| formula | space group | case | experiment | method | volume [Å³/atom] |
|---|---|---|---|---|---|
| La2CuAuZn4SnGe | #38 | - | - | r2SCAN+D3(BJ) | 20.0 |
| BaCa3O4 | #65 | - | - | TPSS | 15.9 |
| MgTe | #156 | - | MgTe (P63mc): volume 32.42 Å³/atom (diffraction) | r2SCAN+D3(BJ)+SOC | 33.2 |
| Ti2Nb2CN3 | #99 | - | - | PET-OMAD-S (machine-learned potential) | 10.1 |
| CdI2-type SiS2 | P-3m1 | -0.5% uniaxial strain along [11-20] | unstrained SiS2 (I-42d): volume 21.34 Å³/atom (diffraction) | r2SCAN+D3(BJ) | 18.0 |
| TiNb2Pt | P42/mmc | - | - | LDA | 16.3 |
| BaSiO3 | P212121 | - | - | MACE-MPA-0 (machine-learned potential) | 16.8 |
| MgCd4Te5 | #160 | - | - | LDA | 33.5 |
| AuF3 | #182 | - | - | r2SCAN | 14.4 |
| Na2YAgI6 | #146 | - | - | MACE-MPA-0 (machine-learned potential) | 41.3 |
| Mg4PtCu | #97 | - | - | LDA | 17.5 |
| Sr2Cr2OS2F2 | #139 | at 12 GPa | - | r2SCAN | 14.5 |
| CaBaSe2 | #166 | - | - | PBEsol+D3(BJ) | 29.0 |
| V3Cu2 | I4/mmm | - | - | HSE06 | 12.6 |
| MgCdVO4 | #8 | - | - | PET-OMat-S (machine-learned potential) | 12.9 |
| chalcopyrite AgGaS2 | I-42d | - | volume 21.15 Å³/atom (diffraction) | HSE06 | 21.7 |
| InAlWO6 | P-31c | +1% biaxial strain in the (0001) plane | - | r2SCAN | 11.1 |
| Ti3Cu2 | #139 | at 4 GPa | - | HSE06 | 14.5 |
| AgCu2Pt | P-6m2 | - | - | mBEEF | 13.8 |
| Mg2SeTe | #122 | at 1.5 GPa | - | r2SCAN | 28.8 |
| KBaBi | #216 | - | - | WC | 47.3 |
| PbSnTe2 | #160 | -1.2% uniaxial strain along [1-100] | - | PBEsol | 32.8 |
| Na2YKI5Br | #1 | - | - | PET-OMat-S (machine-learned potential) | 43.0 |
| Ga5N3As2 | #160 | - | - | MACE-MPA-0 (machine-learned potential) | 15.9 |